r2SCAN+U predicts that Fe8O9 (space group #2) has a total magnetic moment per atom of 0.00 μB/atom.
r2SCAN meta-GGA gives CaAg2S2 (space group P-3m1) a total magnetic moment per atom of 0.00 μB/atom.
AMSET (on r2SCAN's bands) predicts that Ag2ZnSiS4 (space group Pc) has a μe in the photodiode of 173.8 cm²/Vs and a hole drift mobility in the photodiode of 16.5 cm²/Vs.
r2SCAN, from the optical spectrum gives SrPdIn6 (space group P4/mmm) a free-carrier plasma frequency ωp of 5.46 eV.
r2SCAN meta-GGA predicts that a (31-2)-oriented C4TaTi4 surface (space group #12) has a work function φ of 3.79 eV.
When CrVO4 (Cmcm) is measured, the volume is 11.38 Å³/atom (diffraction). r2SCAN meta-GGA predicts that chromium(III) vanadate-III has a V/N of 11.4 Å³ per atom.
r2SCAN meta-GGA gives AlBa2Pt (space group #38) a formation energy from the elements of -0.61 eV per atom.
r2SCAN meta-GGA predicts that SiNCl (space group Pca21) has a volumetric mass density of 2.37 g/cm^3, a signed distance to the hull of all other phases (positive above) of -19 meV per atom and a cohesive energy (E_coh) of 4.95 eV per atom.
the Bethe-Salpeter equation for an X-ray absorption spectrum (on r2SCAN's bands) gives CeHf7O16 (space group #1) (remark: at one of O's 16 sites) a σ_abs at the first O K-edge XAS peak (BSE) of 0.88 Mb.
strained cells' levels (r2SCAN, without spin-orbit coupling) gives Cu2ZnGeSe2S2 (space group Pmn21) an electron deformation potential of 6.1 eV.
r2SCAN meta-GGA gives a (221)-oriented CsCl-type MgPd surface a work function φ of 3.96 eV.
r2SCAN meta-GGA gives BaMg2Ge2 (space group I4/mmm) a total magnetic moment per atom of 0.00 μB/atom.
HSE06 hybrid DFT predicts that B5Ca3La3O15 (space group #186) has a theoretical bandgap energy of 6.54 eV.
HSE06 hybrid DFT predicts that AgInMg2S4 (space group #31) (temperature: 300) has a phonon thermal conductivity along c at 300 K from Boltzmann transport calculations with the HSE06 hybrid functional of 2.87 W m⁻¹ K⁻¹.
HSE06 hybrid DFT gives BaLu2Te4 (space group #62) a theoretical minimum direct band gap of 1.40 eV.
r2SCAN meta-GGA predicts that Cu2SnSe2S (space group Cc) (temperature: 300, grain: 20) (remark: without scattering by electrons) has a phonon thermal conductivity κph in the direction where it is highest, from the Boltzmann equation with r2SCAN at 300 K of 3.95 W m⁻¹ K⁻¹, a directionally averaged lattice thermal conductivity κl at 300 K for a monoisotopic composition (Peierls–Boltzmann equation, r2SCAN) of 3.74 W m⁻¹ K⁻¹, a lattice thermal conductivity κa at 300 K from r2SCAN BTE calculations of 3.84 W m⁻¹ K⁻¹, a κL along b at 300 K (r2SCAN, phonon BTE) of 3.44 W m⁻¹ K⁻¹ and a lattice thermal conductivity along the c axis at 300 K (BTE, r2SCAN) of 3.82 W m⁻¹ K⁻¹.
r2SCAN+rVV10 predicts that GaHo3Te2 (space group #71) (remark: without scattering by electrons; metallic, and in good metals electrons carry most of the heat; the lattice part leaves out scattering by electrons, so may be too high) has a lattice thermal conductivity κa at 300 K from r2SCAN BTE calculations of 11.89 W m⁻¹ K⁻¹, a κL along b at 300 K (r2SCAN, phonon BTE) of 13.12 W m⁻¹ K⁻¹, a lattice thermal conductivity along the c axis at 300 K (BTE, r2SCAN) of 10.59 W m⁻¹ K⁻¹, a directionally averaged lattice thermal conductivity κl at 300 K for a monoisotopic composition (Peierls–Boltzmann equation, r2SCAN) of 11.99 W m⁻¹ K⁻¹ and a phonon thermal conductivity κph in the direction where it is highest, from the Boltzmann equation with r2SCAN at 300 K of 13.12 W m⁻¹ K⁻¹.
r2SCAN meta-GGA predicts that the (021) surface of HfCoAl2 (space group Cmcm) (no spin) has an E_surf of 2.16 J/m^2.
r2SCAN meta-GGA gives a (001)-oriented Ge3Ni4Si surface (space group #11) (nonmagnetic calculation) a work function φ of 4.54 eV.
isotropic Eliashberg theory in r2SCAN gives La2O2Zn (space group #139) a superconducting critical temperature Tc from the isotropic Eliashberg equations of 3.8 K.
r2SCAN+U predicts that a (-111)-oriented CaCuO8P2Sr surface (space group #2) has an E_surf of 0.63 J/m^2.
GGA-PBEsol gives Nb2AlC MAX phase (space group P63/mmc) a resistivity of a square wire of width 8 nm at 300 K of 21.1 uOhm cm.
r2SCAN+rVV10 gives a (0001)-oriented O12PoY6 surface (space group #148) an E_surf of 1.09 J/m^2.
r2SCAN meta-GGA predicts that a (110)-oriented Cd2GeS4 surface (space group #82) has an E_surf of 0.53 J/m^2.
r2SCAN+rVV10 predicts that AuTe4Y5 (space group #87) has a r2SCAN BTE mean free path Λ50 at 50% thermal conductivity accumulation at 300 K of 27.2 nm and a four-phonon contribution to the total scattering rate of heat-carrying phonons at 300 K (BTE, r2SCAN) of 10.9 %.
r2SCAN meta-GGA gives As2Pr3S (space group #71) (remark: 4f moments left out) a total magnetic moment per atom of 0.00 μB/atom.
r2SCAN+U predicts that Cs2CoSiO4 (space group Cmc21) has a theoretical minimum direct band gap of 3.59 eV and a theoretical band gap including spin-orbit coupling of 3.58 eV.
r2SCAN+rVV10 gives Ag4Ge2HgS7 (space group #9) a total magnetic moment per atom of 0.00 μB/atom.
Boltzmann equation in r2SCAN gives BaCeN2 (space group #194) a fraction of the phonon thermal conductivity carried by interband tunneling at 300 K (r2SCAN BTE) of 10.77 %, a max/min LTC anisotropy at 300 K (DFT-r2SCAN + BTE) of 1.08, a lattice thermal conductivity along the least conductive direction at 300 K (BTE, r2SCAN) of 2.91 W m⁻¹ K⁻¹, a mean relative spectral width of the phonon modes at 300 K from Boltzmann transport theory at the r²SCAN level of 5.48 % and an average lattice thermal conductivity at 300 K (r2SCAN) of 2.98 W m⁻¹ K⁻¹.
HSE06 hybrid DFT predicts that Al2GeSe (space group #122) has a phonon thermal conductivity in the direction of highest conductivity at 300 K from HSE06 Boltzmann transport calculations of 22.62 W m⁻¹ K⁻¹.
r2SCAN+rVV10 predicts that AlN4Zr6 (space group #63) has a bulk modulus K of 193 GPa.
the spin-polarised Bethe-Salpeter equation (on G0W0's levels from HSE06) gives As2Cu5O10 (space group #2) a lowest d–d excitation energy from the Bethe–Salpeter equation of 1.02 eV.